Simulation summary

Ag5Zr (space group F-43m, no. 216)
functional: PBEsol
D_calc: 9.772 g/cc
average nearest-neighbour interatomic distance: 2.816 angstrom
a: 7.540 angstrom
Ag-site bond distance averaged over the first neighbor shell: 2.864 angstrom

SnTaS3Se (space group P3m1, no. 156)
functional: PBE+D3(BJ)
D_calc: 6.123 g/cc
average nearest-neighbour interatomic distance: 2.545 angstrom
a: 3.540 angstrom
unit-cell parameter c: 11.86 angstrom
mean bond length between the Ta site and its 6 nearest neighbours: 2.508 angstrom

ZrTa2HfSi4 (space group Pmm2, no. 25)
functional: LDA
D_calc: 9.457 g/cc
average nearest-neighbour interatomic distance: 2.700 angstrom
a: 2.997 angstrom
unit-cell parameter b: 8.478 angstrom
unit-cell parameter c: 5.141 angstrom
mean bond length between the Zr site and its 12 nearest neighbours: 2.888 angstrom

Ta3Pd8Si (space group P-6m2, no. 187)
functional: r²SCAN
D_calc: 12.67 g/cc
average nearest-neighbour interatomic distance: 2.613 angstrom
a: 4.459 angstrom
unit-cell parameter c: 10.82 angstrom
Ta-site bond distance averaged over the first neighbor shell: 2.755 angstrom

InAgPCl (space group P-6m2, no. 187)
functional: PBE
D_calc: 4.523 g/cc
average nearest-neighbour interatomic distance: 2.696 angstrom
a: 4.669 angstrom
unit-cell parameter c: 5.621 angstrom
mean bond length between the Ag site and its 2 nearest neighbours: 2.696 angstrom

Co9PtFeMn (space group P3m1, no. 156)
functional: PBEsol
D_calc: 10.53 g/cc
average nearest-neighbour interatomic distance: 2.469 angstrom
a: 4.994 angstrom
unit-cell parameter c: 6.108 angstrom
mean bond length between the Co site and its 12 nearest neighbours: 2.496 angstrom

ordered Sn0.5Si0.5Se2 (space group C2, no. 5)
functional: PBEsol
D_calc: 4.184 g/cc
average nearest-neighbour interatomic distance: 2.354 angstrom
a: 5.791 angstrom
unit-cell parameter b: 11.75 angstrom
unit-cell parameter c: 10.84 angstrom
∠(a, c) of the conventional cell: 95.25 degrees

SnHfCa2O6 (space group Amm2, no. 38)
functional: PBE
D_calc: 5.638 g/cc
average nearest-neighbour interatomic distance: 2.114 angstrom
a: 4.088 angstrom
unit-cell parameter b: 8.152 angstrom
unit-cell parameter c: 8.368 angstrom
mean bond length between the Hf site and its 5 nearest neighbours: 2.046 angstrom

Co2CdO3 (space group I-4m2, no. 119)
functional: PBE
remark: not the ground state
D_calc: 5.805 g/cc
average nearest-neighbour interatomic distance: 2.013 angstrom
a: 3.360 angstrom
unit-cell parameter c: 14.10 angstrom
mean bond length between the Co site and its 4 nearest neighbours: 1.968 angstrom

W2MoSe9 (space group Cmmm, no. 65)
functional: PBEsol
D_calc: 5.122 g/cc
average nearest-neighbour interatomic distance: 2.445 angstrom
a: 9.498 angstrom
unit-cell parameter b: 16.44 angstrom
unit-cell parameter c: 4.876 angstrom
mean bond length between the Se site and its 2 nearest neighbours: 2.451 angstrom

PtRuO4 (space group Cmmm, no. 65)
functional: PBEsol
D_calc: 9.419 g/cc
average nearest-neighbour interatomic distance: 1.953 angstrom
a: 6.361 angstrom
unit-cell parameter b: 6.367 angstrom
unit-cell parameter c: 3.136 angstrom
mean bond length between the Ru site and its 6 nearest neighbours: 1.958 angstrom

B2NSb (space group P-6m2, no. 187)
functional: rev-vdW-DF2
D_calc: 4.156 g/cc
average nearest-neighbour interatomic distance: 1.944 angstrom
a: 3.368 angstrom
unit-cell parameter c: 6.403 angstrom
mean bond length between the Sb site and its 3 nearest neighbours: 1.944 angstrom

Cu5Lu (space group F-43m, no. 216), (001) biaxial strain, ε = +2%
functional: PBEsol
D_calc: 9.838 g/cc
average nearest-neighbour interatomic distance: 2.544 angstrom
min. Cu–1NN distance: 2.409 angstrom
longest center-to-vertex distance in the Cu coordination polyhedron: 3.001 angstrom
εzz (z normal to the (001) plane): -2.327 %

AlTaN2 (space group P-6, no. 174)
functional: PBEsol
D_calc: 9.342 g/cc
average nearest-neighbour interatomic distance: 2.051 angstrom
a: 5.104 angstrom
unit-cell parameter c: 5.577 angstrom
mean bond length between the Al site and its 6 nearest neighbours: 2.083 angstrom

ordered Mg0.75Zn0.25S (space group P4/mmm, no. 123), at 6 GPa
functional: PBEsol
D_calc: 3.474 g/cc
average nearest-neighbour interatomic distance: 2.494 angstrom
shortest Zn–X distance (X any atom): 2.477 angstrom

trigonal elemental selenium
functional: PBE+D3(BJ)
D_calc: 5.367 g/cc
average nearest-neighbour interatomic distance: 2.445 angstrom
a: 4.060 angstrom
unit-cell parameter c: 5.135 angstrom
mean bond length between the Se site and its 2 nearest neighbours: 2.445 angstrom
lab value: density = 4.79 g/cm³ (hexagonal (metallic)), a = 4.364, c = 4.959 Å (hexagonal, 299 K, X-ray diffraction)

AlGaInN3 (space group P3m1, no. 156)
functional: PBE
D_calc: 5.502 g/cc
average nearest-neighbour interatomic distance: 1.958 angstrom
a: 3.293 angstrom
unit-cell parameter c: 8.146 angstrom
mean bond length between the N site and its 4 nearest neighbours: 2.027 angstrom

Zr2SrCaO6 (space group Amm2, no. 38)
functional: PBE
D_calc: 4.632 g/cc
average nearest-neighbour interatomic distance: 2.121 angstrom
a: 8.277 angstrom
unit-cell parameter b: 5.843 angstrom
unit-cell parameter c: 6.022 angstrom
mean bond length between the Ca site and its 12 nearest neighbours: 2.943 angstrom

Hf2V2Si3Ge (space group Pm)
functional: PBEsol
D_calc: 8.360 g/cc
average nearest-neighbour interatomic distance: 2.480 angstrom
a: 5.020 angstrom
unit-cell parameter b: 3.625 angstrom
unit-cell parameter c: 7.163 angstrom
∠(a, c) of the conventional cell: 110.2 degrees

MnS2 (space group Fd-3m), spins alternating (001) planes
functional: PBEsol
D_calc: 3.957 g/cc
average nearest-neighbour interatomic distance: 2.299 angstrom
lab value: MnS2 (hauerite (pyrite type), Pa-3): density = 3.463 g/cm³ (natural mineral, specific gravity)

FeS (iron monosulfide) (space group P-62c, no. 190)
functional: rev-vdW-DF2
D_calc: 5.758 g/cc
average nearest-neighbour interatomic distance: 2.222 angstrom
a: 5.787 angstrom
unit-cell parameter c: 10.49 angstrom
shortest Fe–X distance (X any atom): 2.196 angstrom
lab value: FeS (phase not stated): density = 4.82 g/cm³

PtS2 (space group P-3m1)
functional: PBE+D3(BJ)
D_calc: 8.311 g/cc
average nearest-neighbour interatomic distance: 2.392 angstrom
a: 3.579 angstrom
unit-cell parameter c: 4.668 angstrom
mean bond length between the S site and its 3 nearest neighbours: 2.392 angstrom
lab value: density = 7.66 g/cm³ (hexagonal, powder), a = 3.537 Å (CdI2 type)

MgCaCl4 (space group C2/m, no. 12), C2/m ordering, 67% unlike pairs
functional: PBE+D3(BJ)
D_calc: 2.296 g/cc
average nearest-neighbour interatomic distance: 2.552 angstrom

PbMgO3 (space group R3c, no. 161)
functional: PBE
D_calc: 7.395 g/cc
average nearest-neighbour interatomic distance: 2.098 angstrom
a: 5.465 angstrom
unit-cell parameter c: 14.56 angstrom
mean bond length between the Pb site and its 6 nearest neighbours: 2.235 angstrom

CdZnS2 (space group P3m1), P3m1 order with 38% unlike pairs
functional: PBEsol
D_calc: 4.579 g/cc
average nearest-neighbour interatomic distance: 2.382 angstrom
a: 3.938 angstrom
unit-cell parameter c: 26.14 angstrom

CdGeN2 (cadmium germanium nitride) (space group P3m1, no. 156)
functional: PBE
D_calc: 6.294 g/cc
average nearest-neighbour interatomic distance: 1.946 angstrom
a: 3.334 angstrom
unit-cell parameter c: 5.838 angstrom
mean bond length between the Cd site and its 4 nearest neighbours: 2.219 angstrom

WZrSe4 (space group P4/mmm, no. 123)
functional: PBEsol
D_calc: 7.807 g/cc
average nearest-neighbour interatomic distance: 2.695 angstrom
a: 4.446 angstrom
unit-cell parameter c: 6.358 angstrom
mean bond length between the W site and its 8 nearest neighbours: 2.676 angstrom

rhombohedral germanium(II) selenide
functional: PBE
D_calc: 5.362 g/cc
average nearest-neighbour interatomic distance: 2.673 angstrom
a: 3.971 angstrom
unit-cell parameter c: 10.31 angstrom
mean bond length between the Se site and its 3 nearest neighbours: 2.673 angstrom
lab value: c = 10.01 Å (powder XRD); GeSe (Pnma): density = 5.6 g/cm³

Na2H3 (space group R-3c, no. 167)
functional: PBEsol
D_calc: 1.228 g/cc
average nearest-neighbour interatomic distance: 2.219 angstrom
a: 6.070 angstrom
unit-cell parameter c: 12.46 angstrom
mean bond length between the H site and its 4 nearest neighbours: 2.283 angstrom

LaCuNCl (space group R3m)
functional: PBE
D_calc: 4.460 g/cc
average nearest-neighbour interatomic distance: 2.053 angstrom
a: 4.011 angstrom
unit-cell parameter c: 20.19 angstrom
N-site bond distance averaged over the first neighbor shell: 1.819 angstrom

rock-salt LaP (space group Fm-3m), +1.5% biaxial strain in the (001) plane
functional: PBEsol
D_calc: 5.142 g/cc
average nearest-neighbour interatomic distance: 2.977 angstrom
min. La–1NN distance: 2.977 angstrom
longest center-to-vertex distance in the La coordination polyhedron: 3.035 angstrom
εzz (z normal to the (001) plane): -0.439 %
lab value: unstrained LaP (Fm-3m): density = 5.22 g/cm³

SnCd2GeO6 (space group R3, no. 146)
functional: LDA
D_calc: 7.259 g/cc
average nearest-neighbour interatomic distance: 1.977 angstrom
a: 5.262 angstrom
unit-cell parameter c: 14.65 angstrom